First-principles data

According to r2SCAN+DMFT at 600 K, paramagnetic, HoNiO3 (Pnma) (remark: 4f moments left out; 4f levels left out) has an instantaneous local moment by DMFT of 1.36 μB, a lasting local moment by DMFT of 0.63 μB and a paramagnet's gap by DMFT of 0.0 eV.
At the PBEsol+DMFT at 600 K with no 4f levels on tetravalent Ce level, CeCrN2 (P21/c) shows an instantaneous local moment by DMFT of 2.808 μB and a lasting local moment by DMFT of 2.32 μB.
At the PBEsol+DMFT at 600 K, paramagnetic level, perovskite strontium ferrate(IV) shows an instantaneous local moment by DMFT of 3.884 μB, a lasting local moment by DMFT of 3.72 μB and a paramagnet's gap by DMFT of 0.0 eV. As measured, SrFeO3 (Pm-3m) has a band gap of 0.0 eV (film, ellipsometry).
At the r2SCAN+DMFT at 600 K, paramagnetic level, Sr2CoO4 (I4/mmm) shows an instantaneous local moment by DMFT of 1.52 μB.